{"formula": "ordered Ge0.5Si0.5O2", "sg": "Cmmm", "case": "biaxially strained by -1.5% in the (001) plane", "xc": "PET-OMAD-S+D3(BJ) (machine-learned potential)", "V/N [Å3/atom]": 8.3}
{"formula": "PdSi4Ti2Zr", "sg": "Pm", "case": "biaxially strained by +1.5% in the (010) plane", "xc": "PET-OMat-S (machine-learned potential)", "V/N [Å3/atom]": 15.9}
{"formula": "Ba2Co2In", "sg": "C2", "xc": "GGA-PBE", "V/N [Å3/atom]": 26.8}
{"formula": "Na6CTe", "sg": "P-6m2", "xc": "GGA-PBE", "V/N [Å3/atom]": 26.0}
{"formula": "O2Ti-II", "case": "ε_[001] = -1%, uniaxial", "xc": "rigid-ion Morse (force field)", "V/N [Å3/atom]": 10.4, "experimental value": "unstrained O2Ti (P42/mnm): volume 10.41 Å³/atom (diffraction)"}
{"formula": "AuCuSn2", "sg": "P-3m1", "xc": "GGA-PBE", "V/N [Å3/atom]": 21.5}
{"formula": "Cd4Hg2SSe5", "sg": "P3m1", "case": "biaxially strained by -0.8% in the (11-20) plane", "xc": "PET-OMAD-S (machine-learned potential)", "V/N [Å3/atom]": 27.6}
{"formula": "Ti3Co3Si2Ge", "sg": "P-6", "xc": "GGA-PBEsol", "V/N [Å3/atom]": 12.8}
{"formula": "SSeTa", "sg": "P6_3mc", "xc": "PBE+D3(BJ)", "V/N [Å3/atom]": 20.2}
{"formula": "NbSi4V2Zr", "sg": "Pmm2", "case": "at 4 GPa", "xc": "GGA-PBEsol", "V/N [Å3/atom]": 14.5}
{"formula": "Cl2F2PbSn", "sg": "P4mm", "xc": "LDA", "V/N [Å3/atom]": 18.6}
{"formula": "ordered Li3P0.5As0.5", "sg": "P-6m2", "xc": "optB86b-vdW", "V/N [Å3/atom]": 15.3}